Calculated properties

FeNiO2 [R-3m] / DFT-LDA / density of states N(E) averaged over approximately E_F ± 0.4 eV: 1.142 states/eV per atom / electron spin polarization in an energy window around E_F: -60.19 % / maximum local spin moment: 3.600 Bohr magnetons
Ba3FeN3 [P63/m, hexagonal] / DFT (PBE) / density of states N(E) averaged over approximately E_F ± 0.4 eV: 0.295 states/eV per atom / maximum local spin moment: 1.349 Bohr magnetons
Ge7Ni7PdSi [Pm, monoclinic] / DFT (PBE) / density of states N(E) averaged over approximately E_F ± 0.4 eV: 0.346 states/eV per atom
TaSiC2 [P3m1] / revPBE / density of states N(E) averaged over approximately E_F ± 0.4 eV: 0.188 states/eV per atom
Co8NbTi3 [R3m, rhombohedral], +3% biaxial strain in the (11-20) plane, other dimensions held / DFT (PBEsol) / density of states N(E) averaged over approximately E_F ± 0.4 eV: 1.555 states/eV per atom / energy relative to the unstrained structure: 32.60 meV/atom / mean in-plane stress σ_∥ (positive = tensile): 14.47 GPa
HfNb2O9Pb3 [Cmmm, orthorhombic], +2% biaxial strain in the (100) plane / DFT-LDA / density of states N(E) averaged over approximately E_F ± 0.4 eV: 0.310 states/eV per atom / energy relative to the unstrained structure: 7.256 meV/atom / mean in-plane stress σ_∥ (positive = tensile): 4.564 GPa
HfNb7C2N6 [Pmm2], -1.2% biaxial strain in the (100) plane / r2SCAN meta-GGA / density of states N(E) averaged over approximately E_F ± 0.4 eV: 0.403 states/eV per atom / energy relative to the unstrained structure: 7.793 meV/atom / mean in-plane stress σ_∥ (positive = tensile): -9.443 GPa
Ni6AuCu2Sn3 [Immm], +1% biaxial strain in the (100) plane / DFT (PBEsol) / density of states N(E) averaged over approximately E_F ± 0.4 eV: 0.546 states/eV per atom / energy relative to the unstrained structure: 1.936 meV/atom / mean in-plane stress σ_∥ (positive = tensile): 2.293 GPa
Pt3NiGe2Si2 [Pm] / r2SCAN meta-GGA / density of states N(E) averaged over approximately E_F ± 0.4 eV: 0.279 states/eV per atom
TaWMo2Se8 [Cm], +2.25% uniaxial strain along [010], other dimensions held / PBE+D3(BJ) (remark: doubtful) / density of states N(E) averaged over approximately E_F ± 0.4 eV: 0.269 states/eV per atom
MoS8TaW2 [P3m1, trigonal] / optB88-vdW (remark: doubtful) / density of states N(E) averaged over approximately E_F ± 0.4 eV: 0.176 states/eV per atom
ClFeO3Sr2 [P4/nmm, tetragonal], no spin / DFT (PBEsol) (remark: doubtful) / density of states N(E) averaged over approximately E_F ± 0.4 eV: 0.631 states/eV per atom / ΔE relative to the FM-initialized calculation: 677.0 meV per Fe atom
N8Nb5Ti3 [P2/m, monoclinic], -3% uniaxial strain along [010] / optB88-vdW (remark: doubtful: the average over energy may be far from the value at the Fermi level itself, and can even change the other way) / density of states N(E) averaged over approximately E_F ± 0.4 eV: 0.449 states/eV per atom
CMo4N5Ta2 [P3m1, trigonal], +1% biaxial strain in the (0001) plane / r2SCAN meta-GGA / density of states N(E) averaged over approximately E_F ± 0.4 eV: 0.387 states/eV per atom
CaMg [R-3m, rhombohedral], R-3m order / PBE+D3(BJ) / density of states N(E) averaged over approximately E_F ± 0.4 eV: 0.905 states/eV per atom
Mo2Si8TiZr [Pm, monoclinic] / optB88-vdW / density of states N(E) averaged over approximately E_F ± 0.4 eV: 0.408 states/eV per atom
AlB4InMn4 [Cmmm, orthorhombic], spins alternating (001) planes / DFT (PBEsol) / density of states N(E) averaged over approximately E_F ± 0.4 eV: 0.611 states/eV per atom / maximum local spin moment: 0.702 Bohr magnetons / energy referenced to the solution from a ferromagnetic initial guess: -11.16 meV per Mn atom
CdMn5Se [P4/mmm, tetragonal], +1.6% biaxial strain in the (001) plane / DFT (PBEsol) / density of states N(E) averaged over approximately E_F ± 0.4 eV: 0.837 states/eV per atom / maximum local spin moment: 3.238 Bohr magnetons / energy relative to the unstrained structure: 3.866 meV/atom / mean in-plane stress σ_∥ (positive = tensile): 2.673 GPa
AgCu2Sb [P3m1, trigonal], +1.5% uniaxial strain along [11-20], other dimensions held / DFT (PBE) / density of states N(E) averaged over approximately E_F ± 0.4 eV: 0.373 states/eV per atom / energy relative to the unstrained structure: 1.171 meV/atom / σ (uniaxial, tension positive): 1.552 GPa
FeS4Ta [Cmmm, orthorhombic] / DFT (PBEsol) / density of states N(E) averaged over approximately E_F ± 0.4 eV: 0.650 states/eV per atom / maximum local spin moment: 1.288 Bohr magnetons
KCoF3 [P4/mmm], at 1.5 GPa / DFT-LDA / density of states N(E) averaged over approximately E_F ± 0.4 eV: 0.700 states/eV per atom / maximum local spin moment: 2.490 Bohr magnetons; vs lab value: KCoF3 (P4/mmm) at ambient pressure: ordered moment 3.33 μB (powder, for Co, neutron diffraction)
TaWMo2S8 [P3m1] / PBE+D3(BJ) (remark: doubtful) / density of states N(E) averaged over approximately E_F ± 0.4 eV: 0.173 states/eV per atom
HfSi4Ti3 [Pmc21, orthorhombic] / r2SCAN+rVV10 / density of states N(E) averaged over approximately E_F ± 0.4 eV: 0.341 states/eV per atom
MoNb2O8Zr [Pmm2, orthorhombic], +1.5% uniaxial strain along [010] / r2SCAN+rVV10 (remark: doubtful) / density of states N(E) averaged over approximately E_F ± 0.4 eV: 0.839 states/eV per atom
Chevrel-phase InMo6Se8 [R-3, rhombohedral] / DFT (PBEsol) / density of states N(E) averaged over approximately E_F ± 0.4 eV: 0.544 states/eV per atom
TiMo2ReS8 [P3m1] / PBE+D3(BJ) (remark: doubtful) / density of states N(E) averaged over approximately E_F ± 0.4 eV: 0.297 states/eV per atom / electron spin polarization in an energy window around E_F: 18.42 %
AlCTaTi [P-6m2, hexagonal] / DFT (PBEsol) / density of states N(E) averaged over approximately E_F ± 0.4 eV: 0.336 states/eV per atom / energy measured from that of the P-3m1 ordering with an unlike-pair fraction of 0%: -32.68 meV/atom
NbP2Ta [P-6, hexagonal] / DFT (PBE) / density of states N(E) averaged over approximately E_F ± 0.4 eV: 0.389 states/eV per atom
L10 PtFe [P4/mmm] / DFT (PBEsol) (remark: not the ground state; doubtful: the run may have ended in a false, metastable or unconverged electronic or spin state) / density of states N(E) averaged over approximately E_F ± 0.4 eV: 1.158 states/eV per atom / maximum local spin moment: 2.781 Bohr magnetons; vs lab value: ordered moment 2.8 μB (for Fe, by neutron diffraction, on a bulk sample)
GeNi2Pd2Si [P-6, hexagonal] / DFT (PBE) / density of states N(E) averaged over approximately E_F ± 0.4 eV: 0.287 states/eV per atom
AlNi2O4 [Fd-3m, cubic] / DFT (PBE) (remark: doubtful) / density of states N(E) averaged over approximately E_F ± 0.4 eV: 0.499 states/eV per atom / electron spin polarization in an energy window around E_F: 77.36 %
La5Sn3 [P63/mcm] / DFT (PBEsol) / density of states N(E) averaged over approximately E_F ± 0.4 eV: 1.100 states/eV per atom